DFT results

At the rMS-RPBEl level, Na2MnSnSe4 [P-4] shows a maximum spin magnetic moment on a single atom of 4.353 μB. At the hybrid DFT (HSE06) level, the (1 1 0) surface of MgCo₅Ga₄ [P4/mmm, No. 123] (8.1 Å thick film) (remark: doubtful) shows a maximum spin magnetic moment on a single atom of 1.922 μB. At the DFT (r2SCAN) level, FeGa2Se4 [I-42m] shows a maximum spin magnetic moment on a single atom of 3.353 μB. At the DFT (PBEsol) level, Tl₂ReCl₆ [Fm3̄m, No. 225] (remark: not the ground state) shows a maximum spin magnetic moment on a single atom of 1.874 μB. According to HSE06+D3(BJ), an atomically thin sheet of HfTaV₂S₈ [P2/m, No. 10] (layer count 1) has a maximum spin magnetic moment on a single atom of 1.626 μB. According to HISS, an atomically thin sheet of HfV₂SnS₈ [Pm, No. 6] (layer count 1) has a maximum spin magnetic moment on a single atom of 1.106 μB. At the WC level, Ba2LaRuO6 [R-3] (remark: not the ground state) shows a maximum spin magnetic moment on a single atom of 1.888 μB. In the lab, Ba2LaRuO6 (P-1) shows an ordered moment of 1.96 μB (powder, for Ru, neutron diffraction). According to HISS, the (1 0 0) surface of Ba₂MnB₂O₆ [C2/m, No. 12] (12.5 Å thick film) (remark: not the ground state) has a maximum spin magnetic moment on a single atom of 4.489 μB. At the DFT (r2SCAN) level, Hg on the Ag site (5-fold site) in triclinic disilver dimolybdate (1 of 8 replaced) shows a maximum spin magnetic moment on a single atom of 0.133 μB. According to sX-LDA, BaSrRu₂O₆ [I4̄2m, No. 121] has a maximum spin magnetic moment on a single atom of 2.223 μB. At the BEEF-vdW level, Ca₆RuO₈ [I4/mmm, No. 139] shows a maximum spin magnetic moment on a single atom of 1.440 μB. According to LDA+U, the (0 1 0) surface of LiMnF₄ [P2₁/c, No. 14] (7.0 Å thick film) has a maximum spin magnetic moment on a single atom of 3.750 μB. According to DFT (r2SCAN), orthorhombic perovskite ytterbium orthochromite (remark: 4f levels left out; 4f moments left out) has a maximum spin magnetic moment on a single atom of 2.816 μB. In experiments on it, the ordered moment is 2.8 μB (for Cr, 4.2 K). According to DFT (r2SCAN), a neutral O vacancy defect (site 4 of 8) in lithium triniobate [P1, No. 1] (simulation box of 36 atoms) (remark: doubtful) has a maximum spin magnetic moment on a single atom of 0.338 μB. At the revTPSS level, HfMnO₄ [P2/c, No. 13] (remark: not the ground state) shows a maximum spin magnetic moment on a single atom of 2.666 μB. According to PBEsol+SOC, Ca4MnHgO6 [C2/m] has a maximum spin magnetic moment on a single atom of 4.325 μB and a maximum absolute local orbital moment of 0.002 μB. At the DFT (r2SCAN) level, the (1 1 0) surface of zircon-type ytterbium vanadate (9.9 Å thick film) (remark: 4f levels left out; 4f moments left out) shows a maximum spin magnetic moment on a single atom of 0.000 μB. According to LC-ωPBE, Se36S17I [C2] has a maximum spin magnetic moment on a single atom of 0.299 μB. According to HISS, the (0 1 0) surface of NaTmS₂O₈ [P2₁/m, No. 11] (10.3 Å thick film) has a maximum spin magnetic moment on a single atom of 1.978 μB. According to DFT (PBEsol), dysprosium orthovanadate [I4₁/a, No. 88] has a maximum spin magnetic moment on a single atom of 4.871 μB. Measurements on DyVO4 (phase not stated) find an ordered moment of 9.1 μB (for Dy, 1.5 K, Mössbauer spectroscopy). According to hybrid DFT (HSE06), the (0 1 0) surface of FeAs₄ [C2/m, No. 12] (11.2 Å thick film) has a maximum spin magnetic moment on a single atom of 3.066 μB. According to hybrid DFT (HSE06), RuFeP₂ [Pmc2₁, No. 26] has a maximum spin magnetic moment on a single atom of 0.011 μB. At the DFT (r2SCAN) level, HfVF₆ [Fm3̄m, No. 225] shows a maximum spin magnetic moment on a single atom of 2.416 μB. At the HISS level, O substituting for F (next to 1 Co and 2 Mg) in MgCoF4 [Cmmm] (under +1% of biaxial strain in the (001) plane ({001} on the underlying tetragonal axes), 6.25% O) (remark: doubtful: the result may have an error that comes from the set-up or the analysis) shows a maximum spin magnetic moment on a single atom of 2.884 μB. According to DFT (r2SCAN), Fe substituting for Co in PdCoGe [P-62m] (1 in 9) (remark: not the ground state) has a maximum spin magnetic moment on a single atom of 3.138 μB. According to hybrid DFT (HSE06), Ga on the Ti site in dizinc titanate [P4₃22, No. 95] (1 of 4 replaced) has a maximum spin magnetic moment on a single atom of 0.156 μB. According to GAM, Fe₂Co₃Ge [P3̄m1, No. 164] has a maximum spin magnetic moment on a single atom of 3.020 μB. According to HSE12s, an atomically thin sheet of TiMnS₄ [P2/m, No. 10] (N = 2 layers) has a maximum spin magnetic moment on a single atom of 3.662 μB. At the DFT (r2SCAN) level, a neutral Ti vacancy defect (site 1 of 2) in Ti₄VCrN₆ [C2/m, No. 12] (simulation box of 24 atoms) (remark: doubtful) shows a maximum spin magnetic moment on a single atom of 2.338 μB. According to PBEsol+SOC, Mg₅MnS₆ [C2/m, No. 12] has a maximum spin magnetic moment on a single atom of 4.306 μB and a maximum absolute local orbital moment of 0.003 μB. At the DFT (PBEsol) level, the (1 0 0) surface of Cu₂Ge₃O₈ [C2/m, No. 12] (9.6 Å thick film) (remark: not the ground state) shows a maximum spin magnetic moment on a single atom of 0.651 μB. According to HISS, iridium(IV) fluoride [Fdd2, No. 43] has a maximum spin magnetic moment on a single atom of 0.600 μB.